{"formula": "SiO₂", "case": "(100)-oriented film, about 8 Å thick, with S for the outermost O", "xc": "DFT-PBE", "EA [eV]": 2.11}
{"formula": "3R-NbSe2", "sg": "R3m", "case": "sheet, 4 layers", "lab value": "NbSe2 (P63/mmc): work function = 5.9 eV", "xc": "PBE+D3(BJ)", "electron work function [eV]": 5.58}